DFT (LDA) predicts that hexagonal ZrS (space group P-6m2, #187) (fixed TiS cell) has a computed band gap of 0.0 eV. When unstrained ZrS (NaCl type, Fm-3m) is measured, the band gap is 0 eV (a metal, no gap).
PW91 gives calcite CaCO3 (space group R-3c, #167) a computed band gap of 5.1 eV.
rVV10 predicts that ScYN2 (space group P4/nmm) (remark: doubtful: the gap is so narrow that the bands may be crossed or inverted) has a computed band gap of 0.1 eV.
DFT (LDA) predicts that hcp Cd (space group P63/mmc) (at 1 GPa) has a computed band gap of 0.0 eV. As measured, Cd (P63/mmc) at ambient pressure has a band gap of 0 eV (a metal, no gap).
DFT (LDA) gives TiN (space group Fm-3m) (on the lattice of TiC) a computed band gap of 0.0 eV. Measurements on unstrained TiN (rock-salt (B1), Fm-3m) find a band gap of 0 eV (a metal, no gap).
HSE06@PBE gives tetragonal Ca2SeO (space group P4/mmm, #123) a computed band gap of 3.6 eV.
HSE06@PBE gives Cs2AgSbCl6 double perovskite (space group Fm-3m, #225) (at 2 GPa) a computed band gap of 2.1 eV.
revPBE gives tetragonal ScGaN2 (space group P-4m2, #115) a computed band gap of 2.0 eV.
PBE0 gives sinoite (Si2N2O) (at 1.5 GPa) a computed band gap of 7.4 eV.
PBE0 gives delafossite CuGaO2 (space group R-3m, #166) a computed band gap of 3.2 eV. Measurements on it find a band gap of 2.55 eV (powder, optical absorption).
HSE06@PBE gives Mg3NF3 (space group Pm-3m) (+2.4% biaxial strain in the (111) plane, other dimensions held) a computed band gap of 4.8 eV.
DFT (r2SCAN) predicts that Al2AsP (space group P-4m2) has a computed band gap of 1.6 eV.
DFT-PBEsol gives wurtzite SiC a computed band gap of 2.1 eV. Measurements on it find a band gap of 3.3 eV (2H, 298 K, indirect, approximate).
GW (G0W0@PBE) predicts that B3 BeSe has a computed band gap of 3.8 eV. When it is measured, the band gap is 4.2 eV.
hybrid DFT (HSE06) gives SnGeSi4 (space group I-4m2) (+1.5% biaxial strain in the (001) plane) a computed band gap of 0.8 eV.
HSE06@PBE predicts that cubic NaI (space group Fm-3m, #225) has a computed band gap of 4.7 eV. Experiment gives it a band gap of 5.9 eV (300 K, Tl-activated scintillator).
GW (G0W0@PBEsol) gives zincblende ZnS (space group F-43m, #216) (at 2.5 GPa) a computed band gap of 3.5 eV. As measured, ZnS (F-43m) at ambient pressure has a band gap of 3.7 eV (295 K, optical transmission).
DFT-PBE predicts that tetragonal IrO2 (space group P42/mnm, #136) (-1.2% biaxial strain parallel to (001)) has a computed band gap of 0.0 eV. When unstrained IrO2 (rutile, P42/mnm) is measured, the band gap is 0 eV (metallic, no gap).
HSE06@PBE gives Au2S (space group Pn-3m) (+2% biaxial strain in the (001) plane) a computed band gap of 2.4 eV.
DFT-PBE gives hexagonal diamond Si (space group P63/mmc) a computed band gap of 0.5 eV. Experiment gives Si (P63/mmc) an optical gap of 1.2 eV (4H, single crystal).
RPBE gives tetragonal Al2AsSb (space group P-4m2, #115) (at 4 GPa) a computed band gap of 0.8 eV.
DFT-PBEsol predicts that ZnTe (space group F-43m) (-0.5% biaxial strain in the (110) plane) has a computed band gap of 1.3 eV. Experiment gives unstrained ZnTe (cubic, F-43m) a band gap of 2.26 eV (300 K).
DFT-PBE gives zincblende BAs (+0.8% biaxial strain parallel to (111)) a computed band gap of 1.1 eV. Experiment gives unstrained BAs (zincblende, F-43m) a band gap of 1.83 eV (single crystal, UV-Vis transmission).
GW (G0W0@PBE) gives rocksalt LiCl (at 2 GPa) a computed band gap of 9.5 eV. When LiCl (NaCl structure, Fm-3m) at ambient pressure is measured, the band gap is 9.4 eV.
GW (G0W0@PBE) gives trigonal In2PAs (space group P3m1, #156) a computed band gap of 0.6 eV.
PBE0 predicts that InN has a computed band gap of 1.4 eV. Experiment gives it a band gap of 0.7 eV (approximate).
GW (G0W0@PBE) predicts that NaCl-type SrS has a computed band gap of 3.9 eV. As measured, it has a band gap of 4.1 eV (298 K).
PBEsol+D3(BJ) gives tetragonal LiBeP (space group P4/nmm, #129) a computed band gap of 1.4 eV.
GW (G0W0@PBE) gives B1 SrTe a computed band gap of 2.7 eV. Experimentally, SrTe (Fm-3m) has a smallest direct gap of 3.6 eV (optical spectroscopy).
DFT-PBE gives zinc-blende GaSb (space group F-43m) (-1% biaxial strain in the (110) plane) (remark: doubtful: the gap is so narrow that the bands may be crossed or inverted) a computed band gap of 0.1 eV. When unstrained GaSb (sphalerite, F-43m) is measured, the band gap is 0.7 eV.
GW (G0W0@PBE) predicts that stishovite (SiO2) (ε_[110] = -2%, uniaxial) has a computed band gap of 8.4 eV. In the lab, unstrained SiO2 (P42/mnm) shows an optical gap of 8.75 eV (single crystal, 290 K, optical absorption threshold).
WC predicts that GaN (-1% biaxial strain parallel to (0001)) has a computed band gap of 1.9 eV. Measurements on unstrained GaN (hexagonal, P63mc) find a band gap of 3.45 eV.